Computed values

crystal & symmetry & case & method & remark & result & measured \\
\hline
CaZnO$_2$ & P$\bar{4}$m2 & - & r²SCAN+rVV10 & - & formation energy -2.3 eV per atom & - \\
Sc2HfAg & P4/mmm & - & PET-OMat-S (machine-learned potential) & - & volume 22 Å³ per atom & - \\
VTaGe$_4$ & C2/m & at 5 GPa & hybrid DFT (HSE06) & - & calculated band gap 0.0 eV & - \\
CsRbZnS & F$\bar{4}$3m & - & DFT (PBEsol) & doubtful: two programs disagree under PBEsol & static dielectric constant 26 & - \\
CuO & P42/mmc & -2.4% uniaxial strain along [001] & DFT (LDA) & - & volume 10 Å³ per atom & unstrained CuO (C2/c): volume 10.11 Å³/atom (diffraction) \\
BaTiWO$_6$ & P312 & - & MS1 & - & hole mass (harmonic mean over directions) 1.112 m_e & - \\
Be$_2$ZnSe$_2$Te & I$\bar{4}$m2 & - & hybrid DFT (HSE06) & - & formation energy -0.7 eV per atom & - \\
TiHfTaGe$_6$ & P2 & at 1.5 GPa & DFT (r2SCAN) & - & lowest optical phonon at the zone centre (negative if imaginary) 84.84 cm⁻¹ & - \\
cobalt phosphoselenide & Pmn2$_1$ & - & MACE-MPA-0 (machine-learned potential) & without LO-TO splitting & highest zone-center phonon 342 cm⁻¹ & - \\
In2AlN3 & P-3m1 & at 6 GPa & r²SCAN-L & - & volume 11 Å³ per atom & - \\
CdAu$_2$Sn & Fm$\bar{3}$m & - & vdW-DF-cx & - & density of states within about 0.2 eV of the Fermi level 0.373 states/eV per atom; mean Fermi velocity 11.63 10⁵ m/s & - \\
CoSnCl5F & P1 & - & hybrid DFT (HSE06) & doubtful: it includes the strain energy of another functional's geometry & formation energy -1.2 eV per atom & - \\
InGa$_4$P$_4$Sb & R3m & - & DFT (r2SCAN) & - & lowest optical phonon at the zone centre (negative if imaginary) 39.59 cm⁻¹; mean lattice thermal conductivity at 300 K 20.58 W/(m K); lattice thermal conductivity across the c axis at 300 K 24.04 W/(m K); mean lattice thermal conductivity at 300 K with a single isotope of each element 21.11 W/(m K) & - \\
rhombohedral InGaAl₃N₅ & R3m, #160 & ε_biax = -1.5% in the (0001) plane & TASK & - & calculated band gap 2.1 eV & - \\
SrPt$_2$Al$_9$ & P6/mmm & - & MACE-MPA-0 (machine-learned potential) & - & formation energy -0.5 eV per atom & - \\
AgZnSO$_4$F & C2/c & - & DFT (PBEsol) & - & volume 12 Å³ per atom & - \\
Hf$_2$PdAg & Fm$\bar{3}$m & - & BEEF-vdW & - & calculated band gap 0.0 eV & - \\
SnGe$_3$Si$_8$ & P3m1 & - & GFN1-xTB (tight binding) & - & bulk modulus 76 GPa & - \\
Au5Al3 & P4/mmm & - & PET-OMat-S (machine-learned potential) & - & lowest optical phonon at the zone centre (negative if imaginary) 22.32 cm⁻¹ & - \\
HfIr2Cu & P4/mmm & - & hybrid DFT (HSE06) & - & elastic Debye temperature 341.5 K & - \\
2H-silicon & - & -1% biaxial strain in the (11-20) plane & CAM-B3LYP & - & calculated smallest direct gap 4.411 eV; energy relative to the unstrained cell 3.342 meV/atom; mean in-plane stress, positive in tension -2.509 GPa & unstrained Si (crystalline silicon, Fd-3m): smallest direct gap 3.35 eV (E0' transition) \\
Ga$_3$AlN$_3$As & Cm & - & r²SCAN+D3(BJ)-ATM & - & density of states within about 0.2 eV of the Fermi level 0.032 states/eV per atom & - \\
AlGaN2 & Cmmm & - & hybrid DFT (HSE06) & - & highest zone-centre vibration of the computed cell 798.3 cm⁻¹; energy of mixing from GaN and AlN in the P42/mnm structure 5.971 meV/atom & - \\
ordered In$_{0.5}$Al$_{0.5}$P & P3m1 & - & PBEsol on HSE06 bands with spin–orbit coupling & - & hole mobility at 300 K (in the basal plane) 183.5 cm²/(V s); hole mobility at 300 K (along c) 77.86 cm²/(V s); hole mobility at 300 K (along the stress) 77.86 cm²/(V s); hole mobility at 300 K (across the stress, on average) 183.5 cm²/(V s) & - \\